Simulation summary

Formula & Symmetry & Case & Theory & Remark & Result & experiment \\
\hline
half-Heusler HfPdSn & - & - & PET-OMat-S (machine-learned potential) & - & minimum optical phonon frequency ω$_{min}$ at the Γ point (imaginary modes negative) 142.9 cm⁻¹ & - \\
As$_{2}$Ga$_{2}$InSb & P3m1 & - & SevenNet-l3i5 (machine-learned potential) & - & elastic stiffness coefficient c$_{44}$ 19.63 GPa; isotropic Poisson ratio (VRH) 0.292; empirical-model Hv 3.231 GPa; longitudinal sound velocity v$_{l}$ (polycrystalline) 3.716 km s⁻¹; polycrystalline shear wave velocity 2.015 km s⁻¹; Debye characteristic temperature from elastic data 221.4 K & - \\
CHfNV & P3m1 & - & SevenNet-l3i5 (machine-learned potential) & - & average volume per atom 10.6 Å3/atom & - \\
alpha-germanium nitride & - & - & HSE06@PBE & - & calculated bandgap energy 3.71 eV & - \\
ZnAl2P2I2 & P1 & - & DFT (PBE) & - & average volume per atom 28.7 Å3/atom & - \\
GePb & F$\bar{4}$3m & - & revTPSS & - & density of states within about 0.2 eV of the Fermi energy 0.178 states/eV per atom; mean carrier speed at the Fermi energy 8.239 10⁵ m/s & - \\
Hf$_{2}$KLaO$_{6}$ & Amm2 & - & DFT (PBEsol) & - & electron effective mass 0.62 m₀ & - \\
titanium dioxide(B) & C2/m & - & DFT (LDA) & - & calculated minimum direct band gap 2.962 eV & TiO2 (anatase, I41/amd): smallest direct gap 3.5 eV \\
hexagonal-diamond Ge & P63/mmc & started as lonsdaleite & DFT (LDA) & - & calculated bandgap energy 0.00 eV & - \\
CrFePt₂ & Pmmm & - & DFT (PBE) & - & enthalpy of formation -0.27 eV/atom & - \\
beta-HgS & F-43m & - & DFT (r2SCAN) & - & Debye characteristic temperature from elastic data 159.6 K & HgS (phase not stated): Debye temperature 152 K (calorimetric, extrapolated to 0 K) \\
TiPt3SSe7 & Pm & - & r2SCAN+D3(BJ) & - & enthalpy of formation -0.64 eV/atom & - \\
FeO$_{7}$RbTa$_{2}$ & Pmc2$_{1}$ & - & PBE+U & - & magnetic moment 0.00 μB per atom & - \\
NaBiTe2 & Fdd2 & - & DFT (r2SCAN) & doubtful & hole eff. mass (directional harmonic avg.) 0.384 m₀ & - \\
cubic zirconium oxysulfide & - & - & PET-OMat-S+D3(BJ) (machine-learned potential) & - & average volume per atom 15.4 Å3/atom & volume 15.40 Å³/atom (diffraction) \\
PbLaFe2O6 & R32 & - & PET-OMat-S (machine-learned potential) & - & isotropic shear modulus μ (Hill approximation) 63.71 GPa; Young's modulus (Voigt–Reuss–Hill average) 165.4 GPa; elastic stiffness coefficient c$_{11}$ 244.4 GPa; elastic stiffness coefficient c$_{12}$ 118.1 GPa; elastic stiffness coefficient c$_{13}$ 75.64 GPa; elastic stiffness coefficient c$_{33}$ 213.8 GPa & - \\